Calculated properties

Task: estimate the DFT-r2SCAN result for wurtzite MgTe (P63mc).
Answer: volume 33.7 Å³/atom
As measured, it has a volume of 33.00 Å³/atom (diffraction).

Q: What does PET-MAD-S 1.6 (machine-learned potential) give for TaSi2CGe2 (Imm2, #44)?
A: The volume is 17.7 Å³/atom.

Q: What does SevenNet-0 (machine-learned potential) give for CdHgZn2S4 (Cm) (at 4 GPa)?
A: The volume is 21.9 Å³/atom.

Task: estimate the PET-OMat-S (machine-learned potential) result for FeGa2 (Pmmm).
Answer: volume 15.6 Å³/atom